According to r2SCAN+D3(BJ)-ATM+SOC, CuPTe2 in R-3m (remark: doubtful) has an average v_F of 9.128 10⁵ m/s.
At the PBE level, monoclinic WTiO5 in Pm (at 7.5 GPa) shows a calculated direct gap E_g,dir of 1.476 eV.
According to MS2, cubic titanium dioxide in Fm-3m has a calculated direct gap E_g,dir of 2.271 eV. As measured, TiO2 (anatase, I41/amd) has a smallest direct gap of 3.5 eV.
According to r2SCAN, cubic WCs2I6 in Fm-3m has a volume of 42.8 Å³ per atom.
At the SevenNet-l3i5 (machine-learned potential) level, PbCsCl2Br perovskite in P4/mmm (-2% uniaxial strain along [100]) shows a strain energy E_s of 2.261 meV per atom and a uniaxial tensile stress (negative in compression) of -0.942 GPa.
According to PBE, cubic Pb2SbPO6 in Fm-3m has a density ρ of 8.480 g/cc, a ⟨d_NN⟩ of 2.025 Å, a unit-cell edge length a of 8.038 Å and a mean Pb-site bond distance (CN = 12) of 2.854 Å.
At the vdW-DF-C09 level, trigonal zirconium trichloride in P-31m shows a calculated band gap of 0.00 eV.
According to PBEsol, tetragonal yttrium niobate in P4/nbm has a volume of 11.9 Å³ per atom. When YNbO4 (C2/c) is measured, the volume is 12.22 Å³/atom (diffraction).
According to PBE, hexagonal Nb2CO in P-6m2 (+1.5% shear strain between [11-20] and [1-100]) has a ⟨d_NN⟩ of 2.245 Å, a shortest O nearest-neighbour distance of 2.295 Å and a d_max from O to its first coordination shell of 2.308 Å.
According to PBE, AlB5N6 in Cm (+1.6% biaxial strain in the (001) plane) has a calculated direct gap E_g,dir of 5.625 eV.
According to PBEsol, monoclinic ordered Hf0.5Ti0.5WO4 in Pm (-1% uniaxial strain along [010]) has a d_max from W to its first coordination shell of 2.074 Å and an avg. transverse strain ε_T of 0.309 %.
At the PW91 level, cubic GaSb3N4 in P-43m shows a D(E) averaged from about 0.2 eV below to about 0.2 eV above E_F of 0.432 states/eV per atom.
At the PBE level, CuAu-ordered In0.5Ga0.5Sb in P-4m2 (remark: without LO-TO splitting) shows a highest-frequency Γ mode without LO–TO splitting of 190 cm-1.
At the PET-MAD-S 1.6 (machine-learned potential) level, BaSrZr2O6 in P4/mmm (+3% biaxial strain in the (001) plane) shows a strain energy E_s of 26.67 meV per atom and a direction-averaged in-plane stress σ_ip (positive for tension) of 9.168 GPa.
According to Tersoff (force field), trigonal ordered Si0.5Ge0.5 in P3m1 has a B_0 of 86 GPa.
At the LDA level, cubic ordered Sc0.75In0.25N in Pm-3m shows a B_0 of 218 GPa.